When MoFe2B4 (space group Immm) (uniaxially strained by -0.5% along [010]) is calculated with DFT-PBEsol, the N(E) within ~0.2 eV of EF is 0.546 states/eV per atom, the spin polarisation of the electronic states near the Fermi level is -63.81 %, the largest local spin magnetic moment μ_spin is 0.726 Bohr magnetons, the strain energy Es is 0.259 meV atom⁻¹ and the tension-positive uniaxial stress is -1.551 GPa.
We ran revTPSS on Ag3Cd (space group P63/mmc) and found that its N(E) within ~0.2 eV of EF is 0.223 states/eV per atom.
We ran rev-vdW-DF2 on Zr2Ti2NbN5 (space group C2/m) (-1% biaxial strain in the (001) plane) and found that its N(E) within ~0.2 eV of EF is 0.392 states/eV per atom, its strain energy Es is 3.582 meV atom⁻¹ and its average of the two in-plane principal stresses (tension taken as positive) is -5.403 GPa.
When cubic lanthanum cobaltite (space group Pm-3m) is calculated with DFT-PBEsol, the N(E) within ~0.2 eV of EF is 0.907 states/eV per atom and the spin polarisation of the electronic states near the Fermi level is -80.28 %.
We ran DFT-PBE on β-FeB (space group Pnma) (+1% biaxial strain in the (001) plane) and found that its N(E) within ~0.2 eV of EF is 0.796 states/eV per atom, its spin polarisation of the electronic states near the Fermi level is -68.53 %, its largest local spin magnetic moment μ_spin is 1.272 Bohr magnetons, its strain energy Es is 2.240 meV atom⁻¹ and its average of the two in-plane principal stresses (tension taken as positive) is 4.966 GPa. In the lab, unstrained FeB (Pnma) shows an ordered moment of 1.1 μB (for Fe, 4 K, magnetisation).
We ran optB88-vdW on TaWCr2P4 (space group Amm2) (sheared by +4.5% between the [100] and [010] axes) and found that its N(E) within ~0.2 eV of EF is 0.439 states/eV per atom, its strain energy Es is 15.07 meV atom⁻¹ and its shearing stress is 7.621 GPa.
We ran BLYP on rutile vanadium dioxide (space group P42/mnm) (under biaxial strain of +2.4% in the (001) plane) and found that its N(E) within ~0.2 eV of EF is 0.550 states/eV per atom, its spin polarisation of the electronic states near the Fermi level is 79.99 % and its largest local spin magnetic moment μ_spin is 0.804 Bohr magnetons.
When ZnSnPBi (space group Pmm2) is calculated with r2SCAN+D3(BJ), the N(E) within ~0.2 eV of EF is 0.145 states/eV per atom.
When V2ZrSnH2 (space group Pmm2) is calculated with DFT (LDA), the N(E) within ~0.2 eV of EF is 0.582 states/eV per atom.
We ran DFT-r2SCAN on Li2PtGa (space group F-43m) (under biaxial strain of -1.5% in the (110) plane) and found that its N(E) within ~0.2 eV of EF is 0.318 states/eV per atom and its average Fermi velocity is 9.128 10⁵ m/s.
We ran DFT-PBE on VGe3 (space group Pm-3n) (on the lattice of NbGe3) and found that its N(E) within ~0.2 eV of EF is 0.612 states/eV per atom, its spin polarisation of the electronic states near the Fermi level is -2.63 % and its largest local spin magnetic moment μ_spin is 1.712 Bohr magnetons.
We ran DFT-PBE on Ba2CrMnO6 (space group P-3m1) (under biaxial strain of -1% in the (0001) plane) and found that its N(E) within ~0.2 eV of EF is 0.447 states/eV per atom, its spin polarisation of the electronic states near the Fermi level is 77.32 %, its largest local spin magnetic moment μ_spin is 2.248 Bohr magnetons, its strain energy Es is 1.935 meV atom⁻¹ and its average of the two in-plane principal stresses (tension taken as positive) is -2.104 GPa.
We ran DFT-r2SCAN on barium cuprate (BaCuO2) (space group Cmcm) and found that its N(E) within ~0.2 eV of EF is 0.167 states/eV per atom.
We ran DFT-PBE on TaSi4C5 (space group R3m) and found that its N(E) within ~0.2 eV of EF is 0.267 states/eV per atom.
We ran DFT-PBEsol on NbBSi2 (space group R3m) (under biaxial strain of +3% in the (0001) plane) and found that its N(E) within ~0.2 eV of EF is 0.534 states/eV per atom, its average Fermi velocity is 4.505 10⁵ m/s, its strain energy Es is 19.35 meV atom⁻¹ and its average of the two in-plane principal stresses (tension taken as positive) is 7.106 GPa.
We ran BLYP on BaFe2ZrO6 (space group P4/mmm) and found that its N(E) within ~0.2 eV of EF is 0.641 states/eV per atom, its spin polarisation of the electronic states near the Fermi level is -67.97 % and its largest local spin magnetic moment μ_spin is 2.322 Bohr magnetons.
When TaNb2N3 (space group Immm) is calculated with DFT-PBEsol, the N(E) within ~0.2 eV of EF is 0.464 states/eV per atom.
We ran DFT-PBE on Mg2CuO3 (space group Immm) and found that its N(E) within ~0.2 eV of EF is 0.120 states/eV per atom.
We ran revPBE on LaCo2GeSi (space group I4mm) (-2.25% biaxial strain in the (110) plane) and found that its N(E) within ~0.2 eV of EF is 0.878 states/eV per atom.
We ran DFT-PBEsol on BiSbTe3 (space group R3m) (pressurized to 8 GPa) and found that its N(E) within ~0.2 eV of EF is 0.469 states/eV per atom.
When antifluorite Be2Si (under biaxial strain of +0.5% in the (001) plane) is calculated with RPBE+D3, the N(E) within ~0.2 eV of EF is 0.137 states/eV per atom, the strain energy Es is 0.190 meV atom⁻¹ and the average of the two in-plane principal stresses (tension taken as positive) is 0.536 GPa.
When a 2D sheet of HfPtS2Te2 is calculated with DFT-PBE, the N(E) within ~0.2 eV of EF is 0.279 states/eV per atom.
We ran DFT-PBEsol on Pt3In3Sn2 (space group Pm) and found that its N(E) within ~0.2 eV of EF is 0.332 states/eV per atom.
We ran DFT-r2SCAN on L10 PdZn (space group P4/mmm) (uniaxially strained by +2% along [100]) and found that its N(E) within ~0.2 eV of EF is 0.249 states/eV per atom, its average Fermi velocity is 9.750 10⁵ m/s, its strain energy Es is 2.302 meV atom⁻¹ and its tension-positive uniaxial stress is 2.390 GPa.
When BaRhAgAs2 (space group I-4m2) (biaxially strained by +3% in the (001) plane, cell otherwise fixed) is calculated with DFT-PBEsol, the N(E) within ~0.2 eV of EF is 0.643 states/eV per atom, the strain energy Es is 18.13 meV atom⁻¹ and the average of the two in-plane principal stresses (tension taken as positive) is 4.285 GPa.
When MnCoPt4Al2 (space group R-3m) (pressurized to 10 GPa) is calculated with DFT-PBEsol, the N(E) within ~0.2 eV of EF is 0.862 states/eV per atom, the spin polarisation of the electronic states near the Fermi level is -52.37 % and the largest local spin magnetic moment μ_spin is 3.602 Bohr magnetons.
When In2Al2PSb3 (space group R3m) (on the lattice of In2Al2AsSb3) is calculated with DFT-r2SCAN, the N(E) within ~0.2 eV of EF is 0.029 states/eV per atom.
When BaY2MnO5 (space group Immm) (+1.6% uniaxial strain along [100]) is calculated with DFT-PBEsol, the N(E) within ~0.2 eV of EF is 0.209 states/eV per atom, the spin polarisation of the electronic states near the Fermi level is -43.01 % and the largest local spin magnetic moment μ_spin is 3.735 Bohr magnetons.
When TaNbC2 (space group Pmm2) is calculated with DFT-r2SCAN, the N(E) within ~0.2 eV of EF is 0.792 states/eV per atom.
When Zr2NiAuIn (space group Cmmm) is calculated with DFT-r2SCAN, the N(E) within ~0.2 eV of EF is 0.533 states/eV per atom.
We ran DFT-PBE on strontium cobalt tungstate (Sr2CoWO6) (space group Fm-3m) (pressurized to 2 GPa) and found that its N(E) within ~0.2 eV of EF is 0.451 states/eV per atom, its spin polarisation of the electronic states near the Fermi level is -99.44 % and its largest local spin magnetic moment μ_spin is 2.602 Bohr magnetons. When Sr2CoWO6 (P21/c) at ambient pressure is measured, the ordered moment is 2.35 μB (powder, for Co, 4 K, neutron diffraction).
When InC (space group Fm-3m) is calculated with DFT-PBEsol, the N(E) within ~0.2 eV of EF is 0.512 states/eV per atom, the average Fermi velocity is 7.871 10⁵ m/s, the Hill shear modulus is 64.32 GPa, the VRH Young's modulus is 167.6 GPa, the stiffness matrix element C11 is 244.2 GPa and the stiffness matrix element C12 is 90.76 GPa.